BiIn2Au6 (space group C2/m, monoclinic) | HSE | volume 20.2 Å³ per atom
trirutile-type Bi2MgO6, biaxial ε_∥ = +1%, (001) plane | MACE-MPA-0 (machine-learned potential) | volume 13.5 Å³ per atom
SnGe4Se5 (space group Immm, orthorhombic), -1% uniaxial deformation along [001] | HSE | calculated energy gap 0.00 eV
SnMnTlKI6 (space group R3, rhombohedral) | LDA | electron band mass 0.64 m₀
CuYF6 (space group R-3m, rhombohedral) | LDA+U (remark: doubtful) | m_h* (harmonic average over directions) 2.413 m₀
Ga3CuNd (space group I4mm, tetragonal) | rMS-RPBEl | electronic density of states near the Fermi level (within about 0.2 eV) 0.740 states/eV per atom | spin polarization P close to the Fermi level 56.91 % | highest spin moment of any atom 2.897 μB [expt.: ordered moment 2.33 μB (single crystal, for Nd, 0.3 K, single-crystal neutron diffraction)]
In2Co (space group Fm-3m, cubic), fixed PdIn2 cell | AM05 | electronic density of states near the Fermi level (within about 0.2 eV) 0.887 states/eV per atom | ⟨v_F⟩ 4.725 10⁵ m/s | highest spin moment of any atom 0.000 μB
Al3Co2Fe (space group I4/mmm, tetragonal), ordered I4/mmm structure with 67% unlike-atom pairs | HSE | calculated energy gap 0.00 eV
MoW5N6 (space group P3m1, trigonal), biaxial ε_∥ = -1%, (0001) plane | BEEF-vdW | volume 11.8 Å³ per atom
GaFe2C (space group P6_3/mmc, hexagonal) | SevenNet-0 (machine-learned potential) (remark: not the ground state) | C44 34.22 GPa | Poisson's ratio (Voigt–Reuss–Hill average) 0.367 | longitudinal wave velocity of the polycrystalline aggregate 5.078 km s⁻¹ | transverse wave speed c_T in a polycrystalline solid 2.329 km s⁻¹ | Debye temperature (elastic) 353.0 K
Cd2Ge3O8 (space group C2/m), +1.2% uniaxial strain along [100] | r²SCAN | electron band mass 0.26 m₀
CuKCs4O2S (space group P4/mmm, tetragonal) | SCAN+rVV10 | electron band mass 0.59 m₀
HgMgRb2F6 (space group Fm-3m, cubic) | HSE06+BSE | binding energy E_b of the lowest-energy direct exciton 1.724 eV | refractive index at λ = 589 nm from the Bethe–Salpeter equation 1.633
Lu2SnO (space group P4/nmm), +3% uniaxial strain along [110] | SevenNet-l3i5 (machine-learned potential) | volume 20.7 Å³ per atom
NiRu2Mo3 (space group P-6m2, hexagonal) | vdW-DF-cx | electronic density of states near the Fermi level (within about 0.2 eV) 0.884 states/eV per atom
Bi2U (space group Pnma, orthorhombic) | r²SCAN | magnetic moment 0.82 μB per atom
Ti2MgO4 (space group Cmcm, orthorhombic), biaxial ε_∥ = -3%, (001) plane | MS-B86bl | electronic density of states near the Fermi level (within about 0.4 eV) 0.386 states/eV per atom
Cr5Te6Se2 (space group C2/m, monoclinic) | OFR2 | electronic density of states near the Fermi level (within about 0.4 eV) 0.353 states/eV per atom | spin polarization P close to the Fermi level 70.89 % | highest spin moment of any atom 3.075 μB
GaMn2Nb (space group Fm-3m, cubic), magnetic moments reversed on every other (001) plane | r²SCAN | magnetic moment 0.00 μB per atom
As2Ge3S3Te3 (space group R3m, rhombohedral) | HSE12s | calculated energy gap 0.00 eV
InGa2 (space group I4/mmm), +2% uniaxial strain along [100] | GGA-PBEsol | volume 20.4 Å³ per atom
Sn3Rh5 (space group Cmmm, orthorhombic), biaxial ε_∥ = -2.4%, (001) plane | r²SCAN | cell length a 7.170 Å | cell length b 8.218 Å | unit-cell edge length c 4.247 Å | crystallographic density D_x 11.56 g/cm^3 | average distance from each atom to its closest neighbor 2.675 Å | min. Rh–1NN distance 2.618 Å
Co2BaSi (space group P6_3/mmc, hexagonal) | r²SCAN (remark: doubtful) | volume 20.8 Å³ per atom
PdSe (space group R-3m, rhombohedral), fixed PtSe cell | optB86b-vdW | electronic density of states near the Fermi level (within about 0.2 eV) 0.576 states/eV per atom | ⟨v_F⟩ 6.244 10⁵ m/s
hexagonal Sb2Te (space group P-3m1, trigonal), +3% [11-20] uniaxial strain, lateral dimensions fixed | LDA | electronic density of states near the Fermi level (within about 0.2 eV) 0.071 states/eV per atom
Sn3Pt2IrRu3Ti3 (space group Imm2, orthorhombic) | HSEsol | calculated energy gap 0.00 eV
CuScS2 (space group R-3m, rhombohedral) | SevenNet-0 (machine-learned potential) | isotropic shear modulus μ (Hill approximation) 13.58 GPa | E_VRH 37.97 GPa | C11 78.48 GPa | C12 29.21 GPa | C13 51.09 GPa | C33 216.6 GPa
AlRuBi2O6 (space group R-3, rhombohedral) | GGA-PBEsol | E_f -1.59 eV/atom
Pt7Ta (space group C2/m, monoclinic) | SevenNet-l3i5 (machine-learned potential) | isotropic shear modulus μ (Hill approximation) 58.13 GPa | E_VRH 161.7 GPa | Poisson's ratio (Voigt–Reuss–Hill average) 0.391 | longitudinal wave velocity of the polycrystalline aggregate 4.006 km s⁻¹ | transverse wave speed c_T in a polycrystalline solid 1.698 km s⁻¹ | Debye temperature (elastic) 227.2 K
Mn2S3 (space group R-3c, rhombohedral) | r²SCAN | magnetic moment 0.00 μB per atom
HgAu2SiSe4 (space group Pmn2_1, orthorhombic) | GGA-PBEsol | median optical excitation energy 3.382 eV
V2WSi6 (space group C222), -2% uniaxial strain along [001] | r²SCAN+SOC | electronic density of states near the Fermi level (within about 0.2 eV) 0.369 states/eV per atom | uniaxial stress (tension positive) -9.442 GPa